Computed values

According to PBE, Tm3S4 (space group Pm-3m) has a volume per atom of 22.5 Å^3/atom. According to r2SCAN fit to orders, Li2OsNbO6 (space group R3) (transition: Néel) has a Curie-Weiss temperature from energy mapping of -542 K. According to r2SCAN+rVV10, GaSbO4 (space group Pnc2) has a calculated density of 6.73 g/cm^3 and a cohesive energy E_c of 4.72 eV atom⁻¹. In the lab, GaSbO4 (tetragonal, P42/mnm) shows a density of 6.57 g/cm³. At the r2SCANh level, Cu3PS4 (space group P-43m) shows a calculated lowest direct bandgap of 1.26 eV, a calculated density of 4.22 g/cm^3 and an energy above the convex hull of competing phases of 44 meV/atom. At the DD-r2SCANH with spin-orbit coupling level, tetragonal BiOI (space group P4/nmm) shows a DD-r²SCANH E_g(min. direct) − E_g(fundamental) of 0.07 eV. According to r2SCAN, CeScMn4 (space group I-4m2) has an E_f of -0.04 eV atom⁻¹. At the PBE level, TiVSb (space group P-3m1) shows a calculated density of 7.02 g/cm^3, an energy above the convex hull of competing phases of 182 meV/atom, a cohesive energy E_c of 4.64 eV atom⁻¹ and an electronic density of states at the Fermi level N(E_F) of 0.88 per eV per atom. According to r2SCAN, LiHg (space group P63/mmc) has an E_f of -0.24 eV atom⁻¹. Experimentally, LiHg (Pm-3m) has a formation enthalpy of -87 kJ/mol (291 K, thermochemical data quoted from Bichowsky and Rossini). At the r2SCAN level, YPtAl (space group Pnma) shows a bulk elastic modulus of 121 GPa. According to r2SCAN, Li2GeO3 (space group C2) has an E_f of -2.02 eV atom⁻¹. According to PBE, GdNiSi3 (space group Cmmm) has a maximum on-site magnetic moment of 6.97 μB, a magnetization of 0.00 T, a magnitude of the spin polarisation P at the Fermi energy of 0.0 % and a magnetic energy difference ΔE = E_other − E_FM (lowest-energy other order) of -4 meV per magnetic atom. At the r2SCAN level, BeNi3S4 (space group P-4m2) shows a calculated density of 4.23 g/cm^3, an energy above the convex hull of competing phases of 75 meV/atom, a cohesive energy E_c of 4.29 eV atom⁻¹ and an electronic density of states at the Fermi level N(E_F) of 0.32 per eV per atom.